Simulation summary

When a tetragonal ZrH2(101)/trigonal Co2AlSi2(0001) stack is calculated with r²SCAN+rVV10, the work of separation W_sep is 2.39 J/m^2, the minimum interfacial distance is 2.43 angstrom and the contact potential difference is -1.26 eV. When a hexagonal Ta2GaC(0001)/W(110) (Im-3m) stack is calculated with r²SCAN+rVV10, the work of separation W_sep is 5.83 J/m^2, the minimum interfacial distance is 2.64 angstrom and the contact potential difference is 0.0658 eV. When the cubic Y2O3(110)/rhombohedral MgTiO3(10-14) heterointerface is calculated with r²SCAN+rVV10 with HSE06 band edges, the valence band lineup (Y2O3 measured from MgTiO3) is 0.794 eV and the conduction band lineup (Y2O3 measured from MgTiO3) is 1.21 eV. When tetragonal ordered Cd0.2Zn0.8S (I-4, tetragonal) is calculated with G0W0 with spin-orbit coupling, the theoretical E_gap is 3.32 eV. In the lab, Cd0.2Zn0.8S (alloy, F-43m) shows a band gap of 3.25 eV (film, 190 nm, optical absorption). When a hexagonal Hf(0001)/hexagonal WS2(0001) stack is calculated with r²SCAN+rVV10, the minimum interfacial distance is 2.55 angstrom and the potential step due to the interface dipole is 0.0255 eV. We ran r²SCAN+rVV10 on a tetragonal Ti5Te4(100)/orthorhombic Sr3SiO(100) stack (remark: this method failed a lab check: work of separation) and found that its work of separation W_sep is 0.565 J/m^2. We ran r²SCAN+rVV10 with HSE06 band edges on the orthorhombic Ni2Si(001)/SiO2(100) (I-42d) interface, coincidence cell 2 (remark: this method failed a lab check: a barrier's change between two metals on one substrate) and found that its n-type Schottky barrier is 3.45 eV and its p-type Schottky barrier is 4.38 eV. We ran r²SCAN on IrPd in contact with a-SiO2 (remark: a learned potential made the glass) and found that its effective work function (EWF) is 4.57 eV, its vacuum work function of the electrode cleaved from the insulator is 4.69 eV and its unrelaxed work of adhesion is 0.409 J/m^2. We ran r²SCAN+rVV10 on a cubic GeTe(100)/tetragonal ZrO2(001) stack and found that its work of separation W_sep is 0.400 J/m^2, its minimum interfacial distance is 2.00 angstrom and its potential step due to the interface dipole is -0.0224 eV. When the cubic Sc2O3(100)/cubic SrTe(100) heterointerface is calculated with r²SCAN+rVV10 with HSE06 band edges, the valence band lineup (Sc2O3 measured from SrTe) is -3.03 eV and the conduction band lineup (Sc2O3 measured from SrTe) is 0.456 eV. When an orthorhombic Y3TaO7(010)/monoclinic BiVO4(010) stack is calculated with r²SCAN+rVV10, the work of separation W_sep is 1.25 J/m^2, the minimum interfacial distance is 2.07 angstrom and the potential step due to the interface dipole is -0.203 eV. When Fm-3m LaS(100) on P63/mmc MgMoN2(10-12) is calculated with r²SCAN+rVV10, the minimum interfacial distance is 2.47 angstrom and the potential step due to the interface dipole is -2.46 eV. When a HfO2(010) (Pbca)/tetragonal Ba4Sb2O(001) stack is calculated with r²SCAN+rVV10, the work of separation W_sep is 1.09 J/m^2, the minimum interfacial distance is 2.51 angstrom and the potential step due to the interface dipole is 1.29 eV. When a cubic Al(111)/rhombohedral ZnGeO3(0001) stack, coincidence cell 2 is calculated with r²SCAN+rVV10 (remark: this method failed a lab check: work of separation), the work of separation W_sep is 0.974 J/m^2. When bilayer TcCl3 is calculated with r²SCAN+rVV10, the ideal work of separation is 0.234 J/m^2, the interlayer sliding stiffness is 11.7 GPa/nm and the gap between the layers' outermost nuclei is 2.74 angstrom. When a cubic Au(111)/rhombohedral KLaO2(10-14) stack, coincidence cell 3 is calculated with r²SCAN+rVV10 (remark: this method failed a lab check: work of separation), the work of separation W_sep is 0.714 J/m^2.